DFT results

HfZr3O8 (R-3m) by PBEsol → atomic volume 10.8 Å^3/atom
GaP (Pa-3) by GFN1-xTB (tight binding) → G_VRH 40.29 GPa, Hill-averaged Young's modulus 99.85 GPa, C11 121.1 GPa, C12 35.18 GPa, C44 38.60 GPa; vs experiment: GaP (F-43m): shear modulus 56.5 GPa, Young's modulus 140 GPa
Ga4Cu3Ba (P4/mmm), (001) in-plane biaxial strain of +0.5% by PET-OMat-S (machine-learned potential) → atomic volume 19.4 Å^3/atom
ReVHf (Imma) by PBEsol → a 5.152 Å, cell parameter along the b axis 5.183 Å, lattice constant c 7.284 Å, density 14.20 g cm⁻³, mean NN distance 2.725 Å, smallest first-neighbour distance of vanadium 2.576 Å
MoNbS4, two-dimensional crystal, uniaxial ΔL/L_0 = +3% along the in-plane direction orthogonal to a shortest lattice vector by r²SCAN → near-Fermi-level density of states (DOS, window half-width ≈ 0.2 eV) 0.434 states/eV per atom
FeLaO3 (R-3c), FM by PBEsol → near-Fermi-level density of states (DOS, window half-width ≈ 0.2 eV) 0.542 states/eV per atom, spin polarization around the Fermi energy -63.09 %, highest spin moment of any atom 2.592 Bohr magnetons; vs experiment: FeLaO3 (Pnma): ordered moment 4.6 μB (for Fe)
SnGe5N8 (F-43m), uniaxial strain ∥ [001]: +1.6% by PBE → effective mass of electrons 0.14 m0
HfSn3O8 (P2/m), +2.4% biaxial strain in the (001) plane, other dimensions held by PBE → hole effective mass (harmonic mean over directions) 1.937 m0, total energy per atom referenced to zero strain 17.88 meV/atom, half-trace of the in-plane stress tensor (compression negative) 8.866 GPa
Au3AsS3 (R3c), keeping the Ag3AsS3 lattice by HSE06@PBE → calculated minimum vertical band gap 2.203 eV
GeBiSb3Te7 (P3m1), -4.5% equibiaxial strain in (11-20), other strain components zero by rev-vdW-DF2 → mean NN distance 2.952 Å, smallest first-neighbour distance of bismuth 3.003 Å, longest center-to-vertex distance in the Bi coordination polyhedron 3.204 Å
MoRe2CrO12 (P4mm) by SevenNet-0 (machine-learned potential) (remark: without LO-TO splitting) → top zone-centre optical mode 1051 cm-1
SnSiO4 (P63), -3% biaxial strain in the (0001) plane by LDA → calculated energy band gap 2.83 eV
YCuCl4 (P2/m) by LDA (remark: doubtful) → hole effective mass (harmonic mean over directions) 2.605 m0
Ni3CoTi2Si6 (Amm2) by MACE-MPA-0 (machine-learned potential) (remark: doubtful: it relaxed to a cell whose proportions differ from the given one's by over 8%) → heat of formation -0.47 eV/atom
TiNbPb2O6 (I4mm) by SevenNet-0 (machine-learned potential) (remark: without LO-TO splitting) → top zone-centre optical mode 650 cm-1
M'-TaYO4 (P2/c), uniaxial strain ∥ [001]: -1% by revPBE → calculated energy band gap 4.04 eV; vs experiment: unstrained TaYO4 (P2/c): band gap 5.1 eV (powder, absorption edge and luminescence excitation)
Mg2LaGe2 (P-3m1) by PET-OMat-S (machine-learned potential) → atomic volume 25.4 Å^3/atom
Zn3S2Se (P3m1), at 3 GPa by GW (G0W0@PBE) → calculated minimum vertical band gap 2.589 eV
Sn3N4 (P31c) by r²SCAN → G_VRH 48.35 GPa, Hill-averaged Young's modulus 128.6 GPa, C11 193.5 GPa, C12 96.24 GPa, C13 89.15 GPa; vs experiment: Sn3N4 (γ, spinel, Fd-3m): shear modulus 64 GPa (nanoindentation)
zinc-blende GaAs by r²SCAN → isotropic Poisson ratio (VRH) 0.238, Vickers hardness (empirical model) 6.963 GPa, isotropic aggregate V_P 5.037 km s⁻¹, S-wave velocity of the polycrystalline material 2.954 km s⁻¹, Debye temperature from elastic constants 344.2 K; vs experiment: Poisson's ratio 0.24, Knoop hardness 7.5 GPa, longitudinal speed of sound 5.24 km/s, transverse speed of sound 3.35 km/s (300 K), Debye temperature 344 K (zincblende, 300 K)
CdSe (F-43m), keeping the CdS lattice by PBEsol (remark: doubtful) → static ε_r 10.0; vs experiment: unstrained CdSe (P63mc): static permittivity 9.53 (300 K, for shear acoustic mode)
NiTiSb (F-43m) by LAK → atomic volume 17.9 Å^3/atom; vs experiment: volume 16.87 Å³/atom (diffraction)
TaNbCN (P3m1), at 7.5 GPa by PBEsol → ΔV/V_0 -2.108 %
Ni2Pt3CoSi3 (I-4m2) by PBEsol → net magnetic moment μ 0.02 Bohr magnetons per atom
SnSi3 (P3) by LDA → calculated energy band gap 0.27 eV
In4Ag6AuNi (Cm) by PET-OMat-S (machine-learned potential) → atomic volume 18.8 Å^3/atom
Al4Pt3Ir (Pm) by PET-OMat-S (machine-learned potential) → wavenumber of the lowest-lying optical phonon at the Brillouin zone centre (negative if imaginary) 70.52 cm-1
TaSSe (P-6m2), pressure: 1 GPa by PBE+D3(BJ) → atomic volume 19.7 Å^3/atom
NbGaSr2O6 (P4/mmm) by PBEsol → atomic volume 12.4 Å^3/atom
Zr2Rh4AlSb (R-3m) by PBE → near-Fermi-level density of states (DOS, window half-width ≈ 0.2 eV) 0.417 states/eV per atom
YSi2NbO8 (I-4m2) by r²SCAN (remark: doubtful) → effective mass of electrons 2.39 m0
CuAg3I4 (R-3m) by PET-OMat-S (machine-learned potential) → atomic volume 27.6 Å^3/atom